Compound; Symmetry; System; measured; Functional; Remark; Result
SiGe; P3m1; -; -; LDA; -; "second-order elastic constant C33 181.1 GPa; second-order elastic constant C44 52.32 GPa; ν_VRH 0.224; Vickers hardness predicted by an empirical model 8.758 GPa; polycrystalline longitudinal elastic wave velocity vl 6.392 km s⁻¹; polycrystalline shear wave velocity 3.812 km s⁻¹"
Sn2ZnH6; #139; -; -; r2SCAN; -; calculated energy gap 0.00 eV
NiSi; #59; uniaxial strain ε = -4.5% along [001]; -; PBEsol; -; frequency of the lowest Γ-point optical mode (negative values denote imaginary frequencies) 188.2 cm-1
HfZrBi2Br2; -; sheet; -; RPBE; -; N(E) within ~0.2 eV of EF 0.517 states/eV per atom
YPdSn; #216; -; -; LDA; -; volume per atom 22.8 Å^3/atom
ordered Sn0.5Ge0.5Se; -; sheet, +2% in-plane biaxial strain; -; PBEsol; -; calculated smallest direct gap 1.060 eV
LaLuSi2O7; C2; -; -; PBEsol; doubtful; directionally averaged hole effective mass (harmonic mean) 1.923 mₑ
CuAu-ordered CuInS2; P-4m2; -; CuInS2 (I-42d): volume = 21.04 Å³/atom (diffraction); PET-OMAD-S (machine-learned potential); -; volume per atom 20.8 Å^3/atom
K2TaNbO6; P4/mmm; -; -; r²SCAN+D3(BJ)-ATM; doubtful; directionally averaged hole effective mass (harmonic mean) 1.467 mₑ
Pb2SnZr3O9; #164; -; -; PBEsol; -; directionally averaged hole effective mass (harmonic mean) 0.477 mₑ
ScCu4In3O8; #12; +1.6% (001) biaxial strain, out-of-plane dimension fixed; -; PBE; -; calculated smallest direct gap 0.560 eV
L12 TiAl3; -; -; -; PBEsol; -; frequency of the lowest Γ-point optical mode (negative values denote imaginary frequencies) 262.1 cm-1
Li3Ag; Fm-3m; +2.4% biaxial strain in the (001) plane; -; PBEsol; -; volume per atom 16.2 Å^3/atom
cubic LaH2; -; uniaxial strain ε = +1.5% along [001]; -; r2SCAN; -; "N(E) within ~0.2 eV of EF 0.303 states/eV per atom; average band velocity magnitude at EF 5.355 10⁵ m/s; strain energy Es 0.633 meV per atom; uniaxial stress σ (positive in tension) 0.961 GPa"
face-centered cubic Co; -; -; Co (cubic close-packed (fcc), nanocrystalline, Fm-3m): ordered moment = 1.8 μB (film, 21.6 nm, for Co, 300 K, SQUID magnetometry); PBEsol; -; "N(E) within ~0.2 eV of EF 1.185 states/eV per atom; average band velocity magnitude at EF 3.693 10⁵ m/s; spin polarization P close to the Fermi level -73.37 %; largest on-site spin moment 1.688 μ_B"
ZnO; P42/mnm; -; -; r²SCAN+D3(BJ); -; E − EZB 29.25 meV per atom
anti-CdCl2-type Cs2O; #166; (0001) plane strained biaxially by +2.4%; -; PBEsol; -; static relative permittivity 12.5
TiTaVSi6; P2; -; -; r2SCAN; -; E_f -0.47 eV atom⁻¹
V2NPO; #10; -; -; PBEsol; -; volume per atom 14.5 Å^3/atom
In3Ga2AlP6; #8; (001) plane strained biaxially by +2.25%; -; PET-OMAD-S (machine-learned potential); -; volume per atom 23.2 Å^3/atom
NiIrCl6; C2; -1.5% uniaxial strain along [100]; -; PBE+D3(BJ); -; "unit cell dimension a 5.876 angstrom; lattice parameter b 10.38 angstrom; unit-cell parameter c 5.924 angstrom; density 4.497 g/cm³; ⟨dNN⟩ 2.329 angstrom; shortest Cl–neighbor distance in the first coordination shell 2.328 angstrom"
Ga4Al3As7; #8; ordered, space group Cm, 43% unlike pairs; -; PBEsol; doubtful: it includes the strain energy of another functional's geometry; E_f -0.36 eV atom⁻¹
Cu2S; #224; +3% (001) biaxial strain, out-of-plane dimension fixed; -; r2SCAN; -; "strain energy Es 14.49 meV per atom; mean in-plane stress σ∥ (positive = tensile) 3.947 GPa"
Ag2Nb2O3Se3; #146; -; -; optB86b-vdW; -; calculated energy gap 0.00 eV